First-principles data

Crystal; Symmetry; System; Functional; Remark; Result; experiment
Ta4NbMo5; P4/mmm; -; LDA; doubtful: it includes the strain energy of another functional's geometry; formation energy -0.16 eV per atom; -
Pb3SnSeTe2S; Fmm2; -; r2SCAN; -; formation energy -0.50 eV per atom; -
SnTe2; R-3m; -; BEEF-vdW; -; volume 33.3 Å³ per atom; -
CsY2TlS4; P-6m2; -; SG4; -; electron effective mass 0.73 electron masses; -
Ta4Cu5; I4/mmm; -; r2SCAN; -; volume 14.8 Å³ per atom; -
VReSe4; Cm; at 6 GPa; r2SCAN+D3(BJ); -; density of states within about 0.2 eV of the Fermi level 0.333 states/eV per atom; -
CdBi2O6; P-31m; -; HLE17; -; calculated smallest direct gap 0.503 eV; -
FeSn4; P4/mcc; +1% biaxial strain in the (001) plane; r2SCAN; doubtful; volume 23.0 Å³ per atom; -
SnPb5SeTe5; Cm; -; PET-OMAD-S (machine-learned potential); -; volume 32.2 Å³ per atom; -
titania; P4_2/mnm; on the lattice of SnO2; MACE-MPA-0 (machine-learned potential); -; "shear modulus (Hill average) 63.97 GPa; Young's modulus (Hill average) 153.5 GPa; elastic constant C11 124.0 GPa; elastic constant C12 25.23 GPa; elastic constant C13 82.04 GPa; elastic constant C33 240.8 GPa"; "unstrained TiO2 (P42/mnm): shear modulus 111.6 GPa (Hill average of measured elastic constants), C33 484 GPa (single crystal, 300 K); unstrained TiO2 (rutile, P42/mnm): Young's modulus 283 GPa (ceramic), C11 284.2 GPa (single crystal, 100 K), C12 176 GPa (single crystal, 293 K), C13 149.6 GPa (single crystal, 298 K, adiabatic)"
Ta2Nb2SiC2; R3m; R3m order with 14% unlike pairs; r2SCAN; -; "density of states within about 0.4 eV of the Fermi level 0.575 states/eV per atom; energy relative to the R3m order with 43% unlike pairs -6.347 meV/atom"; -
Pb2BiTaO6; C2/m; -; MACE-MPA-0+D3(BJ) (machine-learned potential); -; formation energy -1.95 eV per atom; -